K₂NiPbO₄ [P2/m], ↑↓↑↓ spin stacking of (001) planes; DFT (r2SCAN); net magnetic moment μ 0.00 Bohr magnetons per atom
Mn₂IrRh₂PtAl₂ [P4̄m2], P4̄m2 atomic arrangement with 33% mixed pairs; DFT-PBEsol; net magnetic moment μ 1.11 Bohr magnetons per atom
CoAg₄Cu₃ [P3m1]; SCAN+rVV10; net magnetic moment μ 0.22 Bohr magnetons per atom
Co₅Fe₃ [Cmmm]; DFT (LDA); net magnetic moment μ 1.98 Bohr magnetons per atom
VNiCoGa [F4̄3m], lattice fixed to that of VIrCoGa; N12; net magnetic moment μ 0.29 Bohr magnetons per atom
Ba₂MnB₂O₆ [C2/m], ↑↓↑↓ spin stacking of (010) planes; vdW-DF-cx; net magnetic moment μ 0.00 Bohr magnetons per atom
Sc₄RuCo [P4/mmm]; DFT (LDA); net magnetic moment μ 0.04 Bohr magnetons per atom
C₁₂H₁₂Br₂Cl₂CuN₂ [P1̄], -1.5% equibiaxial strain in (001); N12-SX; net magnetic moment μ 0.03 Bohr magnetons per atom
TiFe₃Al₂ [P4/mmm], -3.6% equibiaxial strain in (001); AM05; net magnetic moment μ 0.21 Bohr magnetons per atom
CoNi₄Ag₃ [Cmmm]; DFT (r2SCAN); net magnetic moment μ 0.54 Bohr magnetons per atom
PuSb (plutonium monoantimonide) [Fm3̄m], +1.5% equibiaxial strain in (001); DFT (r2SCAN); net magnetic moment μ 2.50 Bohr magnetons per atom; vs measured: unstrained PuSb (Fm-3m): saturation moment per atom = 0.335 μB (magnetization along the easy [100] axis)
Cs2LiMnH6 [P-3m1]; r2SCAN+rVV10; net magnetic moment μ 0.20 Bohr magnetons per atom
Mn₂Ga₃ [P3̄m1]; DFT-PBEsol; net magnetic moment μ 0.65 Bohr magnetons per atom
YMn₂Sn₂ [I4/mmm]; DFT-PBEsol (remark: not the ground state); net magnetic moment μ 0.92 Bohr magnetons per atom
NiPt₅Cu₄ [P4/mmm]; DFT-PBEsol; net magnetic moment μ 0.15 Bohr magnetons per atom
Ni5LiP [P4/mmm], +3% uniaxial strain along [110]; DFT (LDA); net magnetic moment μ 0.00 Bohr magnetons per atom
C30H15IN9 [P1]; DFT (LDA); net magnetic moment μ 0.00 Bohr magnetons per atom
Co3Ga2 [P4/mmm]; DFT (r2SCAN) (remark: doubtful); net magnetic moment μ 0.57 Bohr magnetons per atom
NbWRu₂Co₂ [Imm2]; DFT (LDA); net magnetic moment μ 0.00 Bohr magnetons per atom
MnPd₅Sb [P4/mmm]; hybrid DFT (HSE06); net magnetic moment μ 0.67 Bohr magnetons per atom
VTe [Cmcm], on the lattice of VSe; DFT-PBEsol; net magnetic moment μ 0.00 Bohr magnetons per atom
U₂Cu₄Sb₅ [I4/mmm]; PBEsol+D3(BJ); net magnetic moment μ 0.34 Bohr magnetons per atom
Mo2V2S3Te5 [P3m1]; DFT (r2SCAN); net magnetic moment μ 0.17 Bohr magnetons per atom
Li₁₄MnCuO₉ [P3], +2% equibiaxial strain in (0001); r2SCAN+rVV10 (remark: doubtful: the cells may be in different spin or electronic states, so their differences needn't come from the stated change); net magnetic moment μ 0.22 Bohr magnetons per atom
LiY2RuO6 [C2/m], at 20 GPa; r2SCANh; net magnetic moment μ 0.30 Bohr magnetons per atom
Co₂Ag₂Ru₃ [Cm]; DFT-PBEsol; net magnetic moment μ 0.47 Bohr magnetons per atom
Na₃NiO₂ [P4₂/mnm], ferromagnetically ordered; WC; net magnetic moment μ 0.17 Bohr magnetons per atom
Co₃AgCu₄ [Pmm2]; hybrid DFT (HSE06); net magnetic moment μ 0.75 Bohr magnetons per atom
Li₃UO₄ [Cmmm]; PBEsol+U; net magnetic moment μ 0.12 Bohr magnetons per atom
ScAgCu2F8 [I-4], +3.6% biaxial strain in the (001) plane; SCAN+rVV10; net magnetic moment μ 0.17 Bohr magnetons per atom
Al2IrCrO8 [Cmmm], on the lattice of Sc2IrCrO8; MS-B86bl; net magnetic moment μ 0.11 Bohr magnetons per atom
Ti₂FeCo₂ [Immm], uniaxial [001] strain of +2%; DFT-PBEsol; net magnetic moment μ 0.30 Bohr magnetons per atom